Simulation summary

## antifluorite Be₂Si
r2SCAN+D3(BJ) results
V/N: 12.1 Å^3/atom

## RuPt [P4/nmm]
SOGGA results
V/N: 14.0 Å^3/atom

## ordered Sr₀.₅Ca₀.₅Se₃ [P4̄]
AM05 results
V/N: 24.4 Å^3/atom

## TlSiS₃ [P3̄1m], ε_biax = +1.5% in the (0001) plane
HSE06+D3(BJ) results
V/N: 21.9 Å^3/atom

## B5Al2P4As3 [R3m]
GFN1-xTB (tight binding) results
V/N: 14.9 Å^3/atom

## Sr₂P₂O₇ [C2/m]
r²SCAN results
V/N: 14.7 Å^3/atom
measured: Sr2P2O7 (Pna21): volume 14.42 Å³/atom (diffraction)

## SnPtS₂Se₂ [P3m1]
rVV10 results
V/N: 23.1 Å^3/atom

## HgTl₂PbBr₄ [C2/m], ε_biax = -0.75% in the (010) plane
PET-OMat-S (machine-learned potential) results
V/N: 36.9 Å^3/atom

## CaCo₂Si₂ [I4/mmm]
TM results
V/N: 14.5 Å^3/atom

## CuCd₂InSe₄ [Cm], ε_biax = +2% in the (010) plane
GGA-PBEsol results
V/N: 26.5 Å^3/atom

## Ti₂Cu₂Si₂AsP [P4mm]
HISS+SOC results
V/N: 13.9 Å^3/atom

## SnVAsO₆ [P312]
r2SCAN+rVV10 results
remark: not the ground state
V/N: 10.3 Å^3/atom

## Au5Si [P-62m]
HSE results
V/N: 17.1 Å^3/atom

## ZnCdHg₃STe₄ [Cm]
r2SCAN+D3(BJ)-ATM results
V/N: 31.5 Å^3/atom

## RbLi₂BiBr₃Cl₃ [P1], ε_biax = +0.5% in the (100) plane
r²SCAN results
V/N: 32.5 Å^3/atom

## MgNiAgIn [F4̄3m]
SCAN results
V/N: 16.2 Å^3/atom

## PdMg₅ [P6̄2m]
r2SCAN+D3(BJ)-ATM results
V/N: 19.1 Å^3/atom

## InGa₃SbAs₃ [Pm]
PET-OMat-S (machine-learned potential) results
V/N: 26.9 Å^3/atom

## W₂IrPt [Pmm2]
OFR2 results
V/N: 14.9 Å^3/atom

## Ga₃AlBi₃N [Pmm2]
r²SCAN results
V/N: 24.1 Å^3/atom

## Zn₂HgS₃ [I2₁2₁2₁]
GGA-PBEsol results
V/N: 18.9 Å^3/atom

## TiIr7 [Fm-3m]
optB86b-vdW results
V/N: 14.4 Å^3/atom

## Ti₂ZrS₄Se₂ [P3m1]
LDA results
V/N: 19.3 Å^3/atom

## Sc₂AlN₃ [C2/m]
PET-MAD-S 1.6 (machine-learned potential) results
V/N: 10.3 Å^3/atom

## Y₄As₃N [Pm3̄m]
HSE results
V/N: 22.3 Å^3/atom

## BeAg₂I₃Br [Cm]
GGA-PBEsol results
V/N: 32.2 Å^3/atom

## WAlO₄ [Cmmm], ε_biax = +2.4% in the (010) plane
mBEEF results
V/N: 10.2 Å^3/atom
measured: unstrained WAlO4 (C2/m): volume 9.78 Å³/atom (diffraction)

## CaSnS₂ [P4/mmm], ε_biax = +1.5% in the (001) plane
r2SCAN+rVV10 results
V/N: 24.2 Å^3/atom

## W₆Al₂GaC₃ [Cm]
r²SCAN results
V/N: 13.0 Å^3/atom

## ZrHfRu [I4mm]
r²SCAN results
V/N: 18.8 Å^3/atom

## HfZr₂N₂ [Immm]
MS-B86bl results
V/N: 14.4 Å^3/atom

## LuTi₂Ga₄ [I4/mmm]
HSE results
V/N: 17.3 Å^3/atom